| crystal | symmetry | system | theory | remark | result | expt. |
|---|---|---|---|---|---|---|
| Ni2Cu3 | C2/m | -1% uniaxial strain along [100] | PBEsol | - | calculated band gap 0.00 eV | - |
| Al6 Ir1 Rh1 | P-6m2 | - | vdW-DF2 | - | average DOS within approximately ±0.2 eV of the Fermi level 0.265 states/eV per atom | - |
| Mg1 Se2 Zn1 | R3m | - | mBJ | - | calculated band gap 2.97 eV | - |
| RuWO5 | Amm2 | - | CHGNet 0.3.0 (machine-learned potential) | - | incompressibility 170 GPa | - |
| beta-HgS | F-43m | - | r2SCAN+rVV10 | - | longitudinal wave velocity of the polycrystalline aggregate 3.249 km s⁻¹; transverse elastic wave velocity in the polycrystal 1.332 km s⁻¹; Debye temperature from elastic constants 151.9 K | HgS (cinnabar, P3121): longitudinal speed of sound 2.4 km/s, transverse speed of sound 1.27 km/s; HgS (phase not stated): Debye temperature 152 K (calorimetric, extrapolated to 0 K) |
| Sr2Cr2O5 | Pbam | - | r2SCAN | - | maximum local spin moment 2.820 μB | - |
| L10 CoPt | - | - | WC | - | magnetization M 1.13 μB per atom | net moment 1.2 μB/atom |
| Cu1 Pt1 Sn2 | Pnnm | (001) in-plane biaxial strain of -1.5% | PBE | - | average DOS within approximately ±0.2 eV of the Fermi level 0.400 states/eV per atom; strain energy per atom 5.263 meV atom⁻¹ | - |
| Au4 Ge4 La1 Li1 | P4mm | - | MACE-MPA-0 (machine-learned potential) | - | E_form -0.36 eV atom⁻¹ | - |
| Ba2 F12 Ge1 Sn1 | C2/m | - | PBEsol | - | electron effective mass m* 0.67 m0 | - |
| Fe2TiO5 | Cmcm | -1.5% biaxial strain in the (100) plane | PBEsol | - | cell length a 3.771 Å; unit-cell parameter b 9.719 Å; c-axis length 9.679 Å; ρ 4.486 g cm⁻³; mean nearest-neighbour (NN) spacing 1.909 Å; minimum distance from Ti to its nearest neighbors 1.865 Å | Fe2TiO5 (pseudobrookite, orthorhombic, Fe/Ti disordered, Cmcm): a = 3.732, b = 9.812 Å (single crystal, Cmcm setting, diffraction, on the paper's own axes); unstrained Fe2TiO5 (pseudobrookite, Cmcm): density 4.39 g/cm³ (mineral specific gravity) |
| Au1 In4 Ni7 | P2/m | - | LDA | - | average DOS within approximately ±0.4 eV of the Fermi level 0.705 states/eV per atom | - |
| 2H-ScCuO2 | P63/mmc | biaxially strained by +2.4% in the (10-10) plane, cell otherwise fixed | PBEsol | - | strain energy per atom 17.51 meV atom⁻¹; average of the two in-plane principal stresses (tension taken as positive) 8.817 GPa | - |
| Al3 As1 P1 Sb1 | P3m1 | - | LDA | - | softest optical mode frequency at q = 0 (negative if unstable) 56.15 cm^-1 | - |
| Al1 Fe1 O3 | R32 | at 4 gigapascals | r2SCAN | - | volume 9.1 Å3/atom | Al1 Fe1 O3 (Pna21) at ambient pressure: volume 9.82 Å³/atom (30 K, diffraction) |
| In1 Li2 Sn1 | Fm-3m | - | LDA | - | volume 18.3 Å3/atom | - |
| Tl2As2SnS6 | P-3 | - | PBE | - | volume 27.0 Å3/atom | volume 25.17 Å³/atom (diffraction) |
| natisite-type Li2TiSiO5 | - | (001) in-plane biaxial strain of +0.75% | PBE | - | harmonic mean of the directional hole effective masses 1.570 m0; strain energy per atom 0.728 meV atom⁻¹; average of the two in-plane principal stresses (tension taken as positive) 1.480 GPa | - |
| Al1 Ga2 N6 Sc3 | Cm | - | PBEsol | - | harmonic mean of the directional hole effective masses 0.771 m0 | - |
| NbAlN2 | P3m1 | at 12 GPa | PBEsol | - | average DOS within approximately ±0.2 eV of the Fermi level 0.446 states/eV per atom; average vF 3.151 10⁵ m/s | - |
| Co1 Fe4 | R-3m | (0001) in-plane biaxial strain of -1.2% | rSCAN | doubtful | average DOS within approximately ±0.2 eV of the Fermi level 1.548 states/eV per atom | - |
| gray antimony (Sb) | - | - | SevenNet-l3i5 (machine-learned potential) | - | incompressibility 38 GPa | bulk modulus 38.3 GPa (298 K) |
| Sc5Al2N7 | R-3m | +2% uniaxial strain along [0001], other dimensions held | PBEsol | - | calculated min. direct gap 1.173 eV | - |
| Al2 P1 Sb1 | R3m | at 2 gigapascals | RPBE | without LO-TO splitting | highest Γ-point phonon frequency 413 cm^-1 | - |
| Bi4O3S3 | C2 | - | PBE+D3(BJ) | without LO-TO splitting | highest Γ-point phonon frequency 412 cm^-1 | - |
| Y2ScAlN4 | R-3m | - | RPBE | - | calculated min. direct gap 1.357 eV | - |
| GeSi5 | I-4m2 | - | GW (G0W0@PBE) | - | calculated band gap 1.04 eV | - |
| SbB3N4 | P-6m2 | - | LDA | - | calculated band gap 0.00 eV | - |
| Fe1 La2 O6 Ti1 | P4/mmm | - | revPBE | doubtful | magnetization M 0.17 μB per atom | - |
| Al1 Cu2 In1 O4 | C2/m | - | PBE+U | - | electron effective mass m* 0.42 m0 | - |
| zinc-blende GaAs | - | - | GFN1-xTB (tight binding) | - | Vickers hardness HV from an empirical formula 4.415 GPa; longitudinal wave velocity of the polycrystalline aggregate 4.363 km s⁻¹; transverse elastic wave velocity in the polycrystal 2.421 km s⁻¹; Debye temperature from elastic constants 278.0 K | microindentation hardness 721 kgf/mm², or 7.07 GPa (zinc blende, 20 g load, PMT-3 microhardness tester), longitudinal speed of sound 5.2 km/s (293 K), transverse speed of sound 3.35 km/s (300 K), Debye temperature 350 K |
| Ge1 Hf1 O4 | P-421m | - | PBE0@PBE | - | calculated min. direct gap 5.109 eV | - |